First-principles data

Na3FeO4 (space group Pmn21), +1.6% biaxial strain in the (001) plane, other dimensions held by DFT (LDA) => maximum local spin moment 1.922 Bohr magnetons, E_strained − E_unstrained 2.355 meV/atom, mean in-plane stress σ_∥ (positive = tensile) 2.044 GPa
Al3PAs2 (space group P3m1, no. 156) by PET-MAD-S 1.6 (machine-learned potential) => formation energy from the elements -0.6 eV atom⁻¹
YSc4N5 (space group R-3m) by PET-OMAD-S (machine-learned potential) => elastic modulus C44 155.7 GPa
AgInOS (space group P3m1, no. 156), pressurized to 1 GPa by DFT-PBEsol => volume 19 Å^3/atom
Rb5PBr2 (space group P4/mmm, no. 123) by DFT-PBEsol => ρ 2.175 g cm⁻³, average nearest-neighbor distance 3.332 Å, a-axis lattice constant 6.014 Å, cell parameter along the c axis 13.05 Å, average nearest-neighbor distance at the 5-coordinate Br site 3.287 Å
ordered Si0.125Ge0.875 (space group Cm, no. 8), pressurized to 4 GPa by DFT-PBE => volume 22 Å^3/atom
Ag2HCl (space group R-3m) by SevenNet-l3i5 (machine-learned potential) => elastic modulus C11 52.61 GPa, elastic modulus C12 67.22 GPa, elastic modulus C13 52.99 GPa, elastic modulus C33 112.5 GPa, elastic modulus C44 6.38 GPa
tetragonal SrZrO3 (space group I4/mcm) by DFT-PBE => computed E_g (direct) 3.798 eV
fluorite-type NiSi2, pressurized to 8 GPa by PET-MAD-S 1.6 (machine-learned potential) => lowest optical phonon frequency at Γ (imaginary shown as negative) 352.4 cm^-1
ordered Hf0.5Ti0.5O2 (space group I-4m2, no. 119), +0.75% shear deformation between [110] and [001] by DFT-PBE (remark: doubtful: the cells may differ in a second way, such as a distortion that only some of them made, so their differences needn't come from the stated change; without LO-TO splitting) => ω_max(Γ) 667 cm^-1
antifluorite Rb2S by DFT-PBE => volume 40 Å^3/atom; vs observed: volume = 37.31 Å³/atom (diffraction)
ordered InCl0.5I0.5 (space group Amm2, no. 38), +3.6% equibiaxial strain in (001) by rVV10 => volume 36 Å^3/atom